With HSE06, we obtain for SbSBr (Pmmn) a theoretical E_g of 0.96 eV. As measured, SbSBr (Pnma) has an optical gap of 2.2 eV (approximate, light absorption). Calculations on Ni4Ho3CaB16 (I4mm) with r2SCAN yield a r2SCAN resistivity of a square wire of width 8 nm at 300 K of 73.0 μΩ-cm. Calculations on vulcanite (copper monotelluride) with LDA yield a theoretical density of 7.50 g/cc and a N(E_F) of 0.35 per eV per atom. Experiment gives it a density of 7.09 g/cm³ (orthorhombic, 298 K). With a learned potential, which relaxed it where DFT didn't, we obtain for Ti2Si2SbTe (P4mm) a MLIP-relaxed volume of 17.88 A^3/atom, an energy of formation from structural optimisation using only a machine-learning force field of -0.544 eV/atom and a distance to the convex hull for the structure optimised solely with a machine-learnt potential of 20 meV per atom. Calculations on cadmium indium sulfide (CdIn2S4) (Fd-3m) with r2SCAN yield a mean atomic volume of 23.2 A^3/atom. When it is measured, the volume is 22.48 Å³/atom (diffraction). With time-dependent LDA, we obtain for LiP3S2 (P21/m) a TDDFT principal electron energy-loss peak position of 18.8 eV. Calculations on La3VC3 (Cmcm) with r2SCAN yield a mean atomic volume of 19.4 A^3/atom. With r2SCAN, we obtain for TcMgB4 (Immm) a magnetization M of 0.00 Bohr magnetons per atom. With phonons alone in r2SCAN, at 300 K, we obtain for Sn3TlBa4 (Pmm2) a r2SCAN electron mean free path at 300 K of 9.9 nm. Calculations on iridium diphosphide (IrP2) (P21/c) with r2SCAN yield a theoretical density of 9.22 g/cc, an energy above the convex hull of competing phases of -137 meV per atom and a cohesion energy of 5.46 eV/atom. Experimentally, IrP2 (P21/c) has a density of 9.32 g/cm³ (300 K). With r2SCAN+rVV10, we obtain for KBr2Cl (Pnma) a heat of formation of -1.16 eV/atom. Calculations on Yb4As2O (I4/mmm) (U: 5, valence: 2) with r2SCAN+U, with Yb²⁺ and U = 5 eV yield a r2SCAN+U bandgap with 4f electrons treated as valence of 0.31 eV. Calculations on La2RhCd4Sb2O2 (I4/mmm) with a learned potential, which relaxed it where DFT didn't yield a MLIP-relaxed volume of 21.88 A^3/atom, an energy of formation from structural optimisation using only a machine-learning force field of -1.330 eV/atom and a distance to the convex hull for the structure optimised solely with a machine-learnt potential of 149 meV per atom. Calculations on B2SO6 (C2) with r2SCAN+rVV10 (remark: without LO-TO splitting) yield a highest-frequency Γ mode without LO–TO splitting of 1506 cm-1. With r2SCAN, we obtain for ScRbTe2 (R-3m) a theoretical density of 4.66 g/cc, an energy above the convex hull of competing phases of -42 meV per atom and a cohesion energy of 3.80 eV/atom. With r2SCAN+rVV10, we obtain for tantalum digermanide (TaGe2) (Fddd) (element: Ta) a principal EFG component V_zz at Ta of -26.29 10²¹ V/m², an EFG asymmetry parameter η at Ta of 0.23, a ¹⁸¹Ta quadrupolar coupling constant C_Q of 2014.8 MHz and a highest ¹⁸¹Ta NQR frequency of 429.42 MHz.